DFT results

When zirconium(IV) silicate (ZrSiO₄) (space group F-43m, No. 216) is calculated with r2SCANh, the calculated smallest valence-to-conduction band gap at the same k-point is 6.236 eV.

We ran N12-SX on Ge4SF6 (space group R3) (at 3 GPa) and found that its calculated smallest valence-to-conduction band gap at the same k-point is 4.096 eV.

When CsLi₂BiBr₆ (space group R-3, No. 148) (+1% biaxial (10-10) strain at constant perpendicular cell length) is calculated with HSE03, the calculated smallest valence-to-conduction band gap at the same k-point is 4.093 eV.

We ran PBE0-1/3 on LaLiSTe (space group R-3m, No. 166) and found that its calculated smallest valence-to-conduction band gap at the same k-point is 4.529 eV.

When SiP (space group R-3m) is calculated with r2SCAN+rVV10, the calculated smallest valence-to-conduction band gap at the same k-point is 2.263 eV. Experimentally, SiP (Cmc21) has a band gap of 1.71 eV.

When BaSrCa₂Sb₂O (space group I4mm, No. 107) is calculated with rSCAN, the calculated smallest valence-to-conduction band gap at the same k-point is 0.945 eV.

We ran r2SCAN+SOC on Zn₂Ge₂P₃Sb (space group C2, No. 5) (in the Zn₂Ge₂P₃As lattice) and found that its calculated smallest valence-to-conduction band gap at the same k-point is 0.993 eV.

We ran LDA (VWN) on BeZn₂CdS₄ (space group P-42m, No. 111) and found that its calculated smallest valence-to-conduction band gap at the same k-point is 1.960 eV.

We ran mBJ on SnHgSe₂ (space group P6₃mc, No. 186) and found that its calculated smallest valence-to-conduction band gap at the same k-point is 1.161 eV.

When InAl₄SbAs₄ (space group Imm2, No. 44) (biaxial ε_∥ = +1.5%, (001) plane) is calculated with HSE06, the calculated smallest valence-to-conduction band gap at the same k-point is 1.620 eV.

We ran B3PW91 on SrMg5As4 (space group P-3m1) and found that its calculated smallest valence-to-conduction band gap at the same k-point is 2.310 eV.

When ordered Al₀.₇₅In₀.₂₅As (space group P-43m, No. 215) (P = 1.5 GPa) is calculated with HSE06, the calculated smallest valence-to-conduction band gap at the same k-point is 2.196 eV.

We ran r2SCANh+SOC on ordered In₀.₄Al₀.₆N (space group R3m, No. 160) and found that its calculated smallest valence-to-conduction band gap at the same k-point is 2.035 eV.

When KSrAs (space group F-43m, No. 216) (in the KSrP lattice) is calculated with HSE06, the calculated smallest valence-to-conduction band gap at the same k-point is 2.171 eV.

We ran TPSS on ordered MgS₀.₅Se₀.₅ (space group I-42d, No. 122) (biaxial ε_∥ = -3%, (001) plane) and found that its calculated smallest valence-to-conduction band gap at the same k-point is 3.178 eV.

When ordered Ba₀.₅Sr₀.₅Te (space group P4/mmm, No. 123) (-1% uniaxial strain parallel to [001]) is calculated with HSE06, the calculated smallest valence-to-conduction band gap at the same k-point is 2.370 eV.

When CaPbSO₆ (space group P312, No. 149) is calculated with HSE06, the calculated smallest valence-to-conduction band gap at the same k-point is 3.426 eV.

When FrRb2TaO4 (space group I-42m) is calculated with mBJ, the calculated smallest valence-to-conduction band gap at the same k-point is 5.734 eV.

When stannite Ag₂CdGeSe₄ is calculated with HISS, the calculated smallest valence-to-conduction band gap at the same k-point is 1.230 eV.

We ran r²SCAN on Si₂CGe (space group I-42d, No. 122) (-2.25% biaxial (001) strain at constant perpendicular cell length) and found that its calculated smallest valence-to-conduction band gap at the same k-point is 0.863 eV.

When K3RbBeAs2 (space group R3m) (on the lattice of K3RbBeP2) is calculated with r2SCAN0, the calculated smallest valence-to-conduction band gap at the same k-point is 2.667 eV.

When silver aluminium diselenide (AgAlSe₂) (space group P-4m2, No. 115) (biaxial ε_∥ = +2.4%, (001) plane) is calculated with M06-SX, the calculated smallest valence-to-conduction band gap at the same k-point is 1.895 eV. Measurements on unstrained AgAlSe2 (chalcopyrite, I-42d) find a band gap of 2.55 eV.

We ran MS2 on InGa₇Se₆S₂ (space group P3m1, No. 156) (P = 2 GPa) and found that its calculated smallest valence-to-conduction band gap at the same k-point is 1.321 eV.

When r-BN (space group R3m) (-1.5% biaxial strain in the (0001) plane) is calculated with r2SCAN+rVV10, the calculated smallest valence-to-conduction band gap at the same k-point is 5.502 eV. Experimentally, BN (hexagonal (layered), P63/mmc) has a smallest direct gap of 6.42 eV (film, 300 K, photocurrent excitation spectroscopy).